orthorhombic Al2RhZr (space group Cmcm, orthorhombic) by PET-OMat-S (machine-learned potential) (remark: without LO-TO splitting) → highest Γ-point phonon frequency 369 cm⁻¹
trigonal Ta2LiNaS4 (space group P-3m1, trigonal), -1.5% biaxial (0001) strain at constant perpendicular cell length by HSE06 (remark: without LO-TO splitting) → highest Γ-point phonon frequency 449 cm⁻¹
rhombohedral AuCsF6 (space group R-3m, rhombohedral), (0001) biaxial strain, ε = -1% by PBEsol (remark: without LO-TO splitting) → highest Γ-point phonon frequency 617 cm⁻¹; vs measured: unstrained AuCsF6 (R-3): highest zone-centre phonon 640 cm⁻¹ (powder, infrared absorption)
orthorhombic VAlO4 (space group Cmcm, orthorhombic) by LDA (remark: without LO-TO splitting) → highest Γ-point phonon frequency 995 cm⁻¹
L12 MnNi3 (space group Pm-3m, cubic) by HSE06 (remark: without LO-TO splitting) → highest Γ-point phonon frequency 290 cm⁻¹
orthorhombic CuIrHf (space group Cmcm, orthorhombic) by r2SCAN (remark: without LO-TO splitting) → highest Γ-point phonon frequency 232 cm⁻¹
trigonal Hf3S3Se2Te (space group P3m1, trigonal), (0001) biaxial strain, ε = +2.25% by rVV10 (remark: without LO-TO splitting) → highest Γ-point phonon frequency 290 cm⁻¹
cubic Hf4N (space group Pm-3m, cubic), uniaxial strain ε = -0.75% along [001] by PET-OMat-S (machine-learned potential) (remark: without LO-TO splitting) → highest Γ-point phonon frequency 495 cm⁻¹
hexagonal NiSrP (space group P-6m2, hexagonal) by PBEsol (remark: without LO-TO splitting) → highest Γ-point phonon frequency 336 cm⁻¹
CrB (space group Cmcm) by r2SCAN (remark: without LO-TO splitting) → highest Γ-point phonon frequency 835 cm⁻¹
hexagonal Ga2CuAgO4 (space group P-6m2, hexagonal), P = 3 GPa by HSE06 (remark: without LO-TO splitting) → highest Γ-point phonon frequency 761 cm⁻¹
D022 Ni3Ta by PET-OMat-S (machine-learned potential) (remark: without LO-TO splitting) → highest Γ-point phonon frequency 242 cm⁻¹
HfTaWMo (space group Pmmm), on the lattice of TiTaWMo by PBEsol (remark: without LO-TO splitting) → highest Γ-point phonon frequency 235 cm⁻¹
YRh2Sn (space group I4/mmm), +3% shear strain between [110] and [001] by HSE06 (remark: without LO-TO splitting) → highest Γ-point phonon frequency 215 cm⁻¹
monoclinic HfLu2O5 (space group C2/c, monoclinic), same cell size and shape as Lu2TiO5 by r2SCAN (remark: without LO-TO splitting) → highest Γ-point phonon frequency 803 cm⁻¹
A15 Mo3Si (space group Pm-3n) by PBEsol (remark: without LO-TO splitting) → highest Γ-point phonon frequency 340 cm⁻¹
monoclinic AuNCO (space group P21/m, monoclinic) by rev-vdW-DF2 (remark: without LO-TO splitting) → highest Γ-point phonon frequency 2253 cm⁻¹
orthorhombic SiSe2 (space group Ibam, orthorhombic) by r²SCAN+D3(BJ) (remark: doubtful: it relaxed to a cell whose proportions differ from the given one's by over 8%; without LO-TO splitting) → highest Γ-point phonon frequency 508 cm⁻¹; vs measured: highest zone-centre phonon 515 cm⁻¹ (bulk chain structure of edge-sharing tetrahedra, Raman)
monoclinic SnKFI2 (space group P21/m, monoclinic) by optB88-vdW (remark: without LO-TO splitting) → highest Γ-point phonon frequency 371 cm⁻¹
monoclinic ScHg2CuTe4 (space group Cm, monoclinic) by MACE-MPA-0 (machine-learned potential) (remark: without LO-TO splitting) → highest Γ-point phonon frequency 213 cm⁻¹
monoclinic Bi4As2Se3O (space group Cm, monoclinic) by PBEsol (remark: without LO-TO splitting) → highest Γ-point phonon frequency 487 cm⁻¹
δ-WC, uniaxial strain ε = +1.6% along [0001] by SevenNet-0 (machine-learned potential) (remark: without LO-TO splitting) → highest Γ-point phonon frequency 447 cm⁻¹
tetragonal AlNi6Zr (space group P4/mmm, tetragonal), P = 8 GPa by MACE-MPA-0 (machine-learned potential) (remark: without LO-TO splitting) → highest Γ-point phonon frequency 322 cm⁻¹
tetragonal GaCuGe (space group P4/nmm, tetragonal) by PBEsol (remark: without LO-TO splitting) → highest Γ-point phonon frequency 216 cm⁻¹